Be1 Cl2 (C2/c); HSE06@PBE; computed max. energy gap near E_F 7.873 eV; computed energy gap between occupied and unoccupied states 7.873 eV
ordered GaSe₀.₇₅S₀.₂₅ (P3m1), substitutional nitrogen on the sulfur site, substituted fraction x = 1/4; LDA; computed max. energy gap near E_F 0.555 eV; computed energy gap between occupied and unoccupied states 0.000 eV
As1 O10 P1 Sb2 (C2); PBE0@PBE; computed max. energy gap near E_F 4.575 eV; computed energy gap between occupied and unoccupied states 4.575 eV
ordered Sn₀.₂Si₀.₈C (R3m); GGA-PBEsol; computed max. energy gap near E_F 0.743 eV; computed energy gap between occupied and unoccupied states 0.743 eV
AlGa2As3 (Cm), neutral As vacancy (next to 2 Al and 2 Ga), 36-atom cell; MS2; computed max. energy gap near E_F 0.548 eV; computed energy gap between occupied and unoccupied states 0.000 eV
Fe1 H2 O2, substitutional cobalt on the iron site in a sheet, substituted fraction x = 1/7; HSE03 (remark: doubtful: the result may owe much to the strain of another method's geometry); computed max. energy gap near E_F 1.090 eV; computed energy gap between occupied and unoccupied states 1.090 eV
ordered Mg₀.₂₅Zn₀.₇₅O (Cm), substitutional nitrogen on the oxygen site (site 1 of 4), biaxial ε_∥ = -2.4% on (112̄0), doping level 1/16; HSE06@PBE (remark: doubtful); computed max. energy gap near E_F 1.292 eV [measured: Mg0.25Zn0.75O (alloy, P63mc): band gap 3.83 eV (film, optical absorption)]
ordered Ba₀.₅Sr₀.₅TiO₃ (P4/mmm); vdW-DF2; computed max. energy gap near E_F 1.769 eV; computed energy gap between occupied and unoccupied states 1.769 eV [measured: Ba0.5Sr0.5TiO3 (alloy, Pm-3m): band gap 3.46 eV (film, optical absorption edge)]
ordered Ga₀.₆Al₀.₄As (R3m), substitutional antimony on the arsenic site (site 1 of 5), substituted fraction x = 1/20; PBE0@PBE; computed max. energy gap near E_F 2.161 eV; computed energy gap between occupied and unoccupied states 2.161 eV [measured: Ga0.6Al0.4As (alloy, F-43m): band gap 1.92 eV (film, 296 K, band-edge photoluminescence peak energy, composition by AES)]
ScAlGa2N4 (R3m), neutral Al-on-Ga antisite (site 1 of 2), under +0.8% of biaxial strain in the (0001) plane, 32-atom cell; GGA-PBEsol; computed max. energy gap near E_F 1.171 eV; computed energy gap between occupied and unoccupied states 1.171 eV
HfGeZrTiO8 (Pm), N substituting for O (next to 1 Hf and 2 Ti), 12.5% N; HSE (remark: doubtful); computed max. energy gap near E_F 2.219 eV
H4PF (P63mc), O substituting for F, 1 in 6; GGA-PBEsol; computed max. energy gap near E_F 3.437 eV; computed energy gap between occupied and unoccupied states 1.524 eV
Pt1 S2 Se2 Sn1 (P3m1), neutral missing platinum atom, simulation box of 24 atoms; LAK; computed max. energy gap near E_F 0.385 eV; computed energy gap between occupied and unoccupied states 0.385 eV
MoSSe (P-3m1); PBE0; computed max. energy gap near E_F 2.027 eV; computed energy gap between occupied and unoccupied states 2.027 eV [measured: MoSSe (P3m1): optical gap 1.78 eV (film, 1 layer, 0 K, photoluminescence of the neutral exciton)]
B1 Mg1 O3 Rb1 (P6₃/mmc); TPSS; computed max. energy gap near E_F 4.334 eV; computed energy gap between occupied and unoccupied states 4.334 eV
Cd1 H2 O2, substitutional phosphorus on the oxygen site in a sheet, doped with 25% phosphorus; GGA-PBE; computed max. energy gap near E_F 0.266 eV; computed energy gap between occupied and unoccupied states 0.000 eV